* NaNbO2S (space group P4/mmm): DFT (PBEsol) volume 15.2 Å³/atom
* FeCo3 (space group Pmm2), -0.5% biaxial strain in the (001) plane: DFT (PBEsol) volume 10.6 Å³/atom
* NaCl-type tin arsenide: DFT (PBE) mean Fermi velocity 14.26 10⁵ m/s
* SiSn (space group Cm): DFT (r2SCAN) shortest distance from Sn to another atom 2.594 Å
* BaPbSr$_2$Hf$_4$O$_{12}$ (space group I4/mmm, tetragonal), biaxially strained by +1% in the (001) plane, cell otherwise fixed: DFT (PBE) energy relative to the unstrained cell 3.178 meV/atom, mean in-plane stress, positive in tension 3.809 GPa
* PbGe11 (space group P3m1): PET-OMAD-S (machine-learned potential) shear modulus (Hill average) 31.25 GPa, Young's modulus (Hill average) 79.20 GPa, elastic constant C11 100.0 GPa, elastic constant C12 36.39 GPa, elastic constant C13 29.70 GPa, elastic constant C33 119.0 GPa
* Hf$_4$CN$_3$ (space group Cmmm, orthorhombic): revTPSS (remark: doubtful: it includes the strain energy of another functional's geometry) formation energy -1.73 eV/atom
* BAlNSb (space group Pmm2), at 12 GPa: PET-MAD-S 1.6 (machine-learned potential) volume 13.1 Å³/atom
* GeSiO$_4$ (space group F$\bar{4}$3m, cubic): revPBE calculated band gap 3.55 eV
* TaW$_2$MoSe$_8$ (tantalum tungsten molybdenum selenide) (space group Pmm2, orthorhombic): PBE+D3(BJ) formation energy -0.64 eV/atom
* ReSSe (space group R3m, rhombohedral): DFT-LDA formation energy -0.30 eV/atom
* cubic PbMoO$_3$: DFT (PBEsol) density of states within about 0.2 eV of the Fermi level 0.419 states/eV per atom
* rock salt zirconium mononitride (space group Fm$\bar{3}$m, cubic): DFT (PBEsol) volume 11.8 Å³/atom; vs measured: volume 11.99 Å³/atom (diffraction)
* YNbO4 (space group P-4m2): DFT (PBE) calculated band gap 1.70 eV; vs measured: YNbO4 (C2/c): optical gap 4.4 eV (at an unstated temperature, from Tauc plots of transmittance, on a single crystal)
* MnFeP$_2$S$_6$ (space group C2, monoclinic), uniaxial strain ∥ [010]: +1.5%: rev-vdW-DF2 density of states within about 0.2 eV of the Fermi level 0.708 states/eV per atom, spin polarisation near the Fermi level -5.89 %, largest spin moment on one atom 3.905 μB, energy relative to the unstrained cell 0.921 meV/atom, uniaxial stress, positive in tension 1.130 GPa
* Mo2S2SeTe (space group P3m1): r²SCAN+rVV10 (remark: without LO-TO splitting) highest zone-center phonon frequency 435 cm-1
* MnFeCo$_3$Ni$_3$ intermetallic (space group P$\bar{4}$m2, tetragonal), -1% (001) biaxial strain: DFT (PBE) strain normal to the (001) plane 1.282 %
* Cd$_2$SeS (space group Pmn2$_1$, orthorhombic), +1.5% (001) biaxial strain: DFT (PBEsol) hole mass (harmonic mean over directions) 0.179 m_e
* indium sesquioxide (space group P3$_1$21, trigonal), +1% (11$\bar{2}$0) biaxial strain: DFT (PBEsol) volume 12.4 Å³/atom; vs measured: unstrained In2O3 (R-3c): volume 12.61 Å³/atom (diffraction)
* Ti$_2$Sn intermetallic (space group P6$_3$/mmc, hexagonal), -1% (0001) biaxial strain: PET-OMat-S (machine-learned potential) energy relative to the unstrained cell 3.516 meV/atom, mean in-plane stress, positive in tension -3.126 GPa
* TiAuCu$_2$ intermetallic (space group P4/mmm, tetragonal): DFT (PBE) density of states within about 0.2 eV of the Fermi level 0.768 states/eV per atom, mean Fermi velocity 2.647 10⁵ m/s, spin polarisation near the Fermi level 25.35 %, largest spin moment on one atom 0.361 μB
* CoNi$_3$Si$_4$ (cobalt nickel silicide) (space group Pm, monoclinic): CHGNet 0.3.0 (machine-learned potential) (remark: doubtful: it relaxed to a cell whose proportions differ from the given one's by over 8%) volume 12.0 Å³/atom
* HfWTi2O8 (space group Cm), +4.5% uniaxial strain along [010], other dimensions held: DFT (r2SCAN) density of states within about 0.4 eV of the Fermi level 0.309 states/eV per atom, energy relative to the unstrained cell 27.37 meV/atom, uniaxial stress, positive in tension 14.27 GPa
* LiTa$_2$O$_5$ (lithium tantalum oxide) (space group Cmcm, orthorhombic): DFT (r2SCAN) density of states within about 0.4 eV of the Fermi level 0.096 states/eV per atom